We ran r2SCAN meta-GGA on cubic perovskite RbMnF3 [Pm-3m] (+3% uniaxial strain along [110], other dimensions held) and found that its total magnetic moment per atom is 0.00 μ_B/atom.

We ran DFT (PBEsol) on MnFe2Pt4Ni5 [Pmm2] (+3% uniaxial strain along [100], other dimensions held) and found that its total magnetic moment per atom is 1.19 μ_B/atom.

When rhombohedral SrMn$_4$O$_8$ [R$\bar{3}$m] is calculated with DFT (PBEsol), the total magnetic moment per atom is 0.77 μ_B/atom.

When tetragonal Sr$_2$ZrVO$_6$ [P4/mmm] ((001) in-plane biaxial strain of +1.5%) is calculated with DFT (PBEsol), the total magnetic moment per atom is 0.10 μ_B/atom.

We ran DFT (PBE) on PrCu3C2 [P6/mmm] and found that its total magnetic moment per atom is 0.40 μ_B/atom.

When monoclinic KMo$_2$Mn$_2$O$_{10}$ [C2/m] is calculated with PBE+U, the total magnetic moment per atom is 0.47 μ_B/atom.

We ran PBE0 on cubic CsMnH$_3$ [Pm$\bar{3}$m] and found that its total magnetic moment per atom is 0.00 μ_B/atom.

We ran revPBE on LaMn2Ge2 [I4/mmm] (spins ferromagnetic) and found that its total magnetic moment per atom is 0.77 μ_B/atom. When LaMn2Ge2 (I4/mmm) is measured, the saturation moment per atom is 0.62 μB (single crystal, 0 K, magnetization).

We ran PBEsol+U on monoclinic TiVO$_4$ [Cm] (+2.4% (010) biaxial strain, out-of-plane dimension fixed) and found that its total magnetic moment per atom is 0.17 μ_B/atom.

When hexagonal ordered Mo$_{0.5}$W$_{0.5}$Ru$_2$Co [P$\bar{6}$m2] ((0001) in-plane biaxial strain of +2%) is calculated with TPSS, the total magnetic moment per atom is 0.41 μ_B/atom.

We ran LAK on trigonal NiPd [P$\bar{3}$m1] and found that its total magnetic moment per atom is 0.56 μ_B/atom.

We ran DFT (PBE) on NiAs-type chromium antimonide and found that its total magnetic moment per atom is 1.40 μ_B/atom.

When tetragonal CrVO$_4$ (chromium orthovanadate) [I4$_1$md] (applied [100]–[001] shear of +2.25%) is calculated with DFT (PBE), the total magnetic moment per atom is 0.50 μ_B/atom.

When tetragonal Fe$_6$PtGe [P4/mmm] (uniaxial [001] strain of -1.6%) is calculated with DFT (PBE), the total magnetic moment per atom is 1.82 μ_B/atom.

We ran DFT (PBEsol) on monoclinic NaVS$_2$ [C2/m] ((001) in-plane biaxial strain of +3%) and found that its total magnetic moment per atom is 0.00 μ_B/atom.

When MnFe2Ni3 [P4/mmm] (-1% biaxial strain in the (001) plane) is calculated with DFT (PBE), the total magnetic moment per atom is 1.42 μ_B/atom.

We ran DFT (PBEsol) on a freestanding sheet of VMo$_2$S$_6$ (at the lattice parameters of VSn$_2$S$_6$) and found that its total magnetic moment per atom is 0.11 μ_B/atom.

When Mn3GaN [Pm-3m] (spins ferromagnetic) is calculated with SCAN, the total magnetic moment per atom is 1.74 μ_B/atom.

When hexagonal LaCrGe$_3$ [P6$_3$/mmc] ((10$\bar{1}$0) in-plane biaxial strain of -3%) is calculated with DFT-LDA, the total magnetic moment per atom is 0.18 μ_B/atom. Measurements on unstrained LaCrGe3 (hexagonal, P63/mmc) find a saturation moment per atom of 0.25 μB.

We ran DFT (PBE) on orthorhombic Nb$_2$FeGe$_4$ [Cmcm] and found that its total magnetic moment per atom is 0.38 μ_B/atom.

We ran TASK on orthorhombic MnZn$_3$SeTe$_3$ [Amm2] and found that its total magnetic moment per atom is 0.62 μ_B/atom.

When Cd2Re2O7 [Fd-3m] is calculated with r2SCAN meta-GGA, the total magnetic moment per atom is 0.36 μ_B/atom.

We ran DFT-LDA on AgRu3 [Pm-3m] and found that its total magnetic moment per atom is 0.00 μ_B/atom.

When tetragonal La$_2$Mn$_2$O$_3$Se$_2$ [I4/mmm] is calculated with MS2, the total magnetic moment per atom is 0.00 μ_B/atom.